We ran DD-r2SCANH on AuCaSbSr (F-43m) (-0.75% uniaxial strain along [100]) and found that its calculated min. direct gap is 0.906 eV.

In experiments on unstrained GaP0.2As0.8 (alloy, F-43m), the band gap is 1.62 eV (300 K). We ran DD-RSH-CAM on ordered GaP0.2As0.8 (I-4m2) (+1.6% biaxial strain in the (001) plane, other dimensions held) and found that its calculated min. direct gap is 1.232 eV.

When AgBO2 (I-42d) is calculated with r2SCANh, the calculated min. direct gap is 2.994 eV.

We ran rVV10 on Br8MgPb2Zn (C2/m) and found that its calculated min. direct gap is 2.740 eV.

We ran HISS on Al4Ga2P3Sb3 (P3m1) (on the lattice of Ga2Al4P3As3) and found that its calculated min. direct gap is 0.801 eV.

We ran r2SCAN+D3(BJ)-ATM on Au2BaO4 (I41/a) (+2.4% uniaxial strain along [001], other dimensions held) and found that its calculated min. direct gap is 1.740 eV.

When half-Heusler GeIrTa (on the lattice of TaIrSi) is calculated with hybrid DFT (HSE06), the calculated min. direct gap is 2.473 eV.

We ran rev-vdW-DF2 on Mg2Pb4S3Se3 (Cm) and found that its calculated min. direct gap is 0.648 eV.

When Mg2CdZnSe4 (R3m) is calculated with hybrid DFT (HSE06), the calculated min. direct gap is 1.404 eV.

When unstrained O5Ta2 (Amm2) is measured, the band gap is 4.0 eV (powder, diffuse reflectance). When O5Ta2 (Pmmn) (-2% biaxial strain in the (001) plane) is calculated with hybrid DFT (HSE06), the calculated min. direct gap is 4.838 eV.

We ran GW (G0W0@r2SCAN) on I6K2NaY (R3) and found that its calculated min. direct gap is 5.897 eV.

Experiment gives N2 (Pa-3) an optical gap of 8.5 eV (film, 6 K, VUV absorption). We ran rev-vdW-DF2 on N (C2/c) (+2% uniaxial strain along [001]) and found that its calculated min. direct gap is 7.362 eV.

We ran CAM-B3LYP on Ca2CsO5Ta (Immm) and found that its calculated min. direct gap is 8.132 eV, its shear modulus (VRH average) is 61.11 GPa, its Young's modulus (Voigt–Reuss–Hill average) is 156.1 GPa, its isotropic Poisson ratio (VRH) is 0.277, its polycrystalline longitudinal sound velocity is 5.856 km s⁻¹ and its polycrystalline transverse sound velocity is 3.252 km s⁻¹.

When Al3As8B2Ga3 (R3m) (on the lattice of Ga3Al3B2P8) is calculated with hybrid DFT (HSE06), the calculated min. direct gap is 1.029 eV.

In experiments on As2BaCd2 (P-3m1) at ambient pressure, the band gap is 0.73 eV (powder, photoluminescence). When CaAl2Si2-type As2BaCd2 (P-3m1) (at 0.5 GPa) is calculated with hybrid DFT (HSE06), the calculated min. direct gap is 0.983 eV.

When N6Zn (P21/c) (-1.5% uniaxial strain along [010]) is calculated with rVV10, the calculated min. direct gap is 3.647 eV.